1. Ge4Pd2PtRu in No. 6: GGA-PBEsol ΔH$_{f}$ -0.5 eV per atom
2. GeSb$_{2}$SeTe$_{3}$ in R3m, -1.2% uniaxial strain along [0001]: GGA-PBEsol average Poisson strain 0.368 %
3. WMoS$_{2}$Se$_{2}$, sheet: GGA-PBEsol ionization potential 5.5 eV
4. HfMoN2 in Imm2, -1% uniaxial strain along [100]: PET-OMat-S (machine-learned potential) average volume per atom 11 Å³ per atom
5. ZrTi6PtSi8 in Pm, +2.25% uniaxial strain along [001], other dimensions held: optB88-vdW electronic density of states near the Fermi level (within about 0.4 eV) 0.525 states/eV per atom
6. LuHfNO$_{2}$ in Pmma: MACE-MPA-0 (machine-learned potential) average volume per atom 13 Å³ per atom
7. NbMo4 in I4/mmm: MACE-MPA-0 (machine-learned potential) lowest optical-branch frequency at the BZ center (negative for an imaginary mode) 54.58 cm-1
8. double perovskite strontium magnesium tungstate in I4/m, +2% biaxial strain in the (001) plane: LDA strain energy per atom 7.933 meV/atom, average in-plane stress (tensile positive) 5.130 GPa
9. beryllium (Be) in P6$_{3}$/mmc, -0.8% biaxial strain in the (0001) plane: GGA-PBE (remark: doubtful) lowest optical-branch frequency at the BZ center (negative for an imaginary mode) 494.4 cm-1
10. Cu$_{2}$ScAlO$_{4}$ in P$\bar{6}$m2, +3% biaxial strain in the (11-20) plane: rigid-ion Morse (force field) strain energy per atom 24.45 meV/atom, average in-plane stress (tensile positive) 10.77 GPa
11. magnesium metagermanate ilmenite, +1.5% uniaxial strain along [11-20]: r²SCAN calculated band gap E$_{g}$ 4.8 eV [expt.: unstrained MgGeO3 (Pbca): optical gap 5.68 eV (polycrystal, 295 K, diffuse reflectance)]
12. ZrO2 in Pa-3, at 8 GPa: rigid-ion Morse (force field) average volume per atom 11 Å³ per atom [expt.: ZrO2 (P21/c) at ambient pressure: volume 11.72 Å³/atom (diffraction)]
13. HfSnSe2Te2, sheet: GGA-PBEsol electronic density of states near the Fermi level (within about 0.2 eV) 0.273 states/eV per atom
14. Ge3C in P-4m2, +2% uniaxial strain along [100]: PW91 electronic density of states near the Fermi level (within about 0.2 eV) 0.117 states/eV per atom
15. Y2NiAlO6 in R-3, +1% biaxial strain in the (0001) plane: GGA-PBEsol average volume per atom 10 Å³ per atom
16. ZnCd$_{3}$S$_{4}$ in Cm, +1% uniaxial strain along [001]: Stillinger-Weber (force field) strain energy per atom 0.728 meV/atom, uniaxial stress (+ tensile, − compressive) 0.963 GPa
17. HfTiS$_{4}$ in P$\bar{3}$m1, -2% biaxial strain in the (0001) plane: r²SCAN+D3(BJ) out-of-plane strain normal to (0001) 0.819 %
18. sodium iron arsenide (NaFeAs) in P4/nmm, -2% uniaxial strain along [001]: GGA-PBE (remark: doubtful) unit-cell parameter a 3.942 Å, c 6.755 Å, mass per unit volume 4.864 g/cc, ⟨d$_{NN}$⟩ 2.559 Å, shortest bond length from Na to its first coordination sphere 2.992 Å, distance from sodium to the furthest atom in its first coordination sphere 3.137 Å [expt.: unstrained NaFeAs (tetragonal, P4/nmm): a = 3.949, c = 7.04 Å (powder, diffraction)]
19. Rb$_{2}$PbO$_{3}$ in Cmcm, +0.8% uniaxial strain along [100]: SevenNet-0 (machine-learned potential) strain energy per atom 0.236 meV/atom, uniaxial stress (+ tensile, − compressive) 0.434 GPa
20. Bi$_{4}$TeSe$_{3}$ in R$\bar{3}$m, -1% biaxial strain in the (0001) plane: LDA electronic density of states near the Fermi level (within about 0.2 eV) 0.553 states/eV per atom, strain energy per atom 1.600 meV/atom, average in-plane stress (tensile positive) -0.794 GPa
21. NdAuOS in P4/nmm: GGA-PBEsol electronic density of states near the Fermi level (within about 0.2 eV) 1.553 states/eV per atom, spin polarization P close to the Fermi level 98.56 %, maximum spin magnetic moment on a single atom 2.848 μ_B
22. In2Ga2P3Sb in Amm2: TPSS (remark: doubtful: it includes the strain energy of another functional's geometry) ΔH$_{f}$ -0.2 eV per atom
23. antifluorite magnesium plumbide, +0.75% biaxial strain in the (001) plane: EAM (force field) strain energy per atom -0.092 meV/atom, average in-plane stress (tensile positive) -0.060 GPa
24. stannous oxide (SnO), sheet: GGA-PBE unit-cell parameter a 3.846 Å, ⟨d$_{NN}$⟩ 2.255 Å, vertical distance between the top and bottom atoms 2.356 Å